DFT results

Ag3O4 in P21/c, (010) surface, 13.8 Å film; GGA-PBEsol; ⟨d$_{NN}$⟩ 2.011 angstrom; film thickness (nucleus to nucleus) 12.39 angstrom; shortest interatomic contact 1.975 angstrom
ordered Hf$_{0.25}$Zr$_{0.75}$O$_2$ in #121; r²SCAN (remark: doubtful); mean nearest-neighbour (NN) distance of zirconium for a coordination number of 4 2.078 angstrom
monoclinic ZrO2 in P21/c, (010) surface, 5.2 Å film; GGA-PBE; VBM depth below vacuum 3.88 eV
FeNiB2 in Pmn21; PET-OMat-S (machine-learned potential); formation energy from the elements -0.30 eV/atom
Pb2SeSO6, nanosheet; HSEsol (remark: doubtful); conduction band minimum below the vacuum level 1.88 eV
L12 ScPt$_3$; r²SCAN (remark: doubtful); mean density of states in a window of roughly ±0.4 eV centred on E$_F$ 0.603 states/eV per atom
ordered W$_{0.5}$Mo$_{0.5}$Se$_2$ in #59, two-dimensional crystal, 2-layer; BLYP; calculated VBM–CBM gap 1.16 eV; vs experiment: W0.5Mo0.5Se2 (monolayer, P63/mmc): optical gap 1.63 eV (monolayer, 12 K, photoluminescence)
AlGe$_{10}$Si in #1, distant pair; GGA-PBEsol (remark: doubtful); defect pairing energy (negative when pairing is favourable) 0.123 eV